Calculated properties

| compound | space group | functional | result | experiment |
|---|---|---|---|---|
| In$_{2}$Al$_{4}$N$_{3}$As$_{3}$ | P3m1 | optB88-vdW | volume 18.7 Å³/atom | - |
| LiBC$_{4}$As$_{4}$ | P-43m | HSE06 | mean electron effective mass 6.31 m_e | - |
| Sc3PdGa3Ge2 | P-62m | SevenNet-0 (machine-learned potential) | bulk modulus 90 GPa | - |
| D019 MoCo$_{3}$ | P6$_{3}$/mmc | PBEsol | formation energy -0.10 eV/atom | formation enthalpy -21.2 kJ/mol (298 K, solid-electrolyte emf data) |